Zr$_3$GeO$_8$ (I$\bar{4}$2m) (uniaxially strained by +0.5% along [100]) was studied in SevenNet-l3i5+D3(BJ) (machine-learned potential), where its volume equals 11.2 Å³/atom. When unstrained Zr3GeO8 (I-42m) is measured, the volume is 10.91 Å³/atom (diffraction).
Within DFT-PBEsol, PdNi3SiGe3 (Pm) is found to have a volume of 13.5 Å³/atom.
Within MACE-MPA-0 (machine-learned potential), Ta$_2$VN$_3$ (Immm) (remark: doubtful: it relaxed to a cell whose proportions differ from the given one's by over 8%) is found to have a volume of 10.2 Å³/atom.
Within DFT-r2SCAN, rock-salt CsH (Fm$\bar{3}$m) is found to have a volume of 32.5 Å³/atom. In the lab, it shows a volume of 32.40 Å³/atom (diffraction).
Within MACE-MPA-0+D3(BJ) (machine-learned potential), KCuH$_2$O$_2$ (C2) is found to have a volume of 14.3 Å³/atom.
NbSi$_5$C$_3$Ge$_3$ (P3m1) was studied in GFN1-xTB (tight binding), where its volume equals 16.5 Å³/atom.
BaPtSn (P-6m2) was studied in MACE-MPA-0 (machine-learned potential), where its volume equals 30.8 Å³/atom.
Mg2SnO3 (P-3m1) was studied in MACE-MPA-0 (machine-learned potential), where its volume equals 11.7 Å³/atom.
Within DFT (LDA), ordered Sb$_2$Se$_{1.5}$Te$_{1.5}$ (C2/m) is found to have a volume of 29.0 Å³/atom.
Within DFT-PBEsol, Sc3GaAl2N6 (Amm2) is found to have a volume of 11.7 Å³/atom.
Within DFT-r2SCAN, In$_2$GeSiO$_7$ (Cm) ((100) biaxial strain, ε = -1.5%) is found to have a volume of 12.3 Å³/atom.
rock-salt TlBr was studied in DFT-PBE, where its volume equals 38.8 Å³/atom. In experiments on TlBr (Pm-3m), the volume is 31.52 Å³/atom (diffraction).